First-principles data

lanthanum tantalate (LaTaO$_{4}$) (Pbca); r2SCANh, of the electrons alone, at long wavelengths; birefringence: 0.055; refractive index: 2.102
Sc3O4F (Cmcm); r2SCAN, of the electrons alone, at long wavelengths; birefringence: 0.124; refractive index: 1.884
SmY$_{2}$Ta$_{3}$O$_{12}$ (P2/c); r2SCAN, of the electrons alone, at long wavelengths; birefringence: 0.093; refractive index: 2.077
Ba$_{3}$SrSc$_{2}$Ta$_{2}$O$_{12}$ (P2$_{1}$/m); r2SCAN, of the electrons alone, at long wavelengths; birefringence: 0.002; refractive index: 2.118
AlCrV$_{2}$O$_{8}$ (C2/m); HSE06, on the structure from r2SCAN+U, of the electrons alone, at long wavelengths; birefringence: 0.079; refractive index: 2.038
ErReO$_{5}$ (I-4); PBE0, of the electrons alone, at long wavelengths; birefringence: 0.024; refractive index: 1.600
H-type lanthanum disilicate; r2SCAN0, of the electrons alone, at long wavelengths; birefringence: 0.035; refractive index: 1.785 [lab value: La2Si2O7 (phase not stated): refractive index 1.752 (at 589 nm, least principal value)]
LiCaCuSiS$_{4}$ (P3$_{1}$); r2SCAN, of the electrons alone, at long wavelengths; birefringence: 0.004; refractive index: 2.268
LaO(O$_{2}$) (Cmcm); PBEsol, on the structure from r2SCAN+rVV10, of the electrons alone, at long wavelengths; birefringence: 1.129; refractive index: 2.958
Rb3KBa4Ti4Nb4O24 (Cm); r2SCAN, of the electrons alone, at long wavelengths; birefringence: 0.085; refractive index: 2.233
BiAsO$_{3}$ (P2$_{1}$); r2SCAN, of the electrons alone, at long wavelengths; birefringence: 0.104; refractive index: 2.216
Tl$_{2}$InSbSe$_{4}$ (R-3m); r2SCAN, of the electrons alone, at long wavelengths; birefringence: 0.232; refractive index: 3.873
magnesium metaborate (MgB$_{2}$O$_{4}$) (I4$_{1}$/acd); r2SCAN, of the electrons alone, at long wavelengths; birefringence: 0.043; refractive index: 1.431 [lab value: MgB2O4 (phase not stated): refractive index 1.605 (at 589 nm, least principal value)]
LiSi$_{2}$As$_{3}$ (Cmc2$_{1}$); r2SCANh, of the electrons alone, at long wavelengths; birefringence: 0.196; refractive index: 3.051
SrLaTiTaO$_{4}$N$_{2}$ (P2$_{1}$); HSE06, of the electrons alone, at long wavelengths; birefringence: 0.052; refractive index: 2.461
kyanite (Al$_{2}$SiO$_{5}$) (P-1); r2SCAN, of the electrons alone, at long wavelengths; birefringence: 0.014; refractive index: 1.710 [lab value: size of the birefringence 0.016 (kyanite, single crystal, at 589 nm, maximum birefringence), refractive index 1.72 (kyanite, at 589 nm)]
ZnTiMoO$_{6}$ (R3); r2SCANh, of the electrons alone, at long wavelengths; birefringence: 0.395; refractive index: 2.211
Ba$_{2}$WO$_{5}$ (Cmc2$_{1}$); r2SCAN, of the electrons alone, at long wavelengths; birefringence: 0.095; refractive index: 1.900
Li$_{4}$Al$_{2}$Ti$_{5}$Nb$_{4}$O$_{25}$ (Cmc2$_{1}$); r2SCAN, of the electrons alone, at long wavelengths; birefringence: 0.124; refractive index: 2.120
BaMg$_{2}$Ga$_{2}$N$_{4}$ (Cm); HSE06, of the electrons alone, at long wavelengths; birefringence: 0.040; refractive index: 2.339
NaAlTi$_{7}$O$_{16}$ (Pmm2); B3LYP, of the electrons alone, at long wavelengths; birefringence: 0.663; refractive index: 1.943
MgGe$_{3}$Se$_{4}$ (R3); B3LYP, of the electrons alone, at long wavelengths; birefringence: 0.116; refractive index: 2.966
lithium triniobate (LiNb$_{3}$O$_{8}$) (C2/c); HSE06, of the electrons alone, at long wavelengths; birefringence: 0.143; refractive index: 2.184
ZnAl$_{3}$GeN$_{5}$ (P1); r2SCAN, of the electrons alone, at long wavelengths; birefringence: 0.007; refractive index: 2.177
RbBaTiTaO6 (P63/mmc); r2SCAN, of the electrons alone, at long wavelengths; birefringence: 0.090; refractive index: 2.215
boron nitride (BN) (F-43m); r2SCAN, of the electrons alone, at long wavelengths; birefringence: 0.000; refractive index: 2.110 [lab value: refractive index 2.117 (cubic (zincblende), at 589 nm, 300 K); BN (hexagonal layered (hBN), P63/mmc): size of the birefringence 0.9 (single crystal, at 250 nm, optically negative, imaging spectroscopic ellipsometry)]
samarium tantalate (SmTaO$_{4}$) (Cmc2$_{1}$); r2SCAN, of the electrons alone, at long wavelengths; birefringence: 0.067; refractive index: 2.142
TiSnF$_{6}$ (R-3); r2SCAN, of the electrons alone, at long wavelengths; birefringence: 0.063; refractive index: 1.753
magnesium tungstate (MgWO$_{4}$) (C2/m); r2SCANh, of the electrons alone, at long wavelengths; birefringence: 0.019; refractive index: 1.727 [lab value: MgWO4 (P2/c): refractive index 2.0478 (at 633 nm, middle principal value, prism coupler)]
Sn$_{3}$W$_{2}$O$_{9}$ (C2); r2SCANh, of the electrons alone, at long wavelengths; birefringence: 0.169; refractive index: 2.314
SrCaTa$_{2}$O$_{4}$N$_{2}$ (P2$_{1}$); HSE06, of the electrons alone, at long wavelengths; birefringence: 0.053; refractive index: 2.362
Ti3GeO8 (P2); HSE06, of the electrons alone, at long wavelengths; birefringence: 0.132; refractive index: 2.326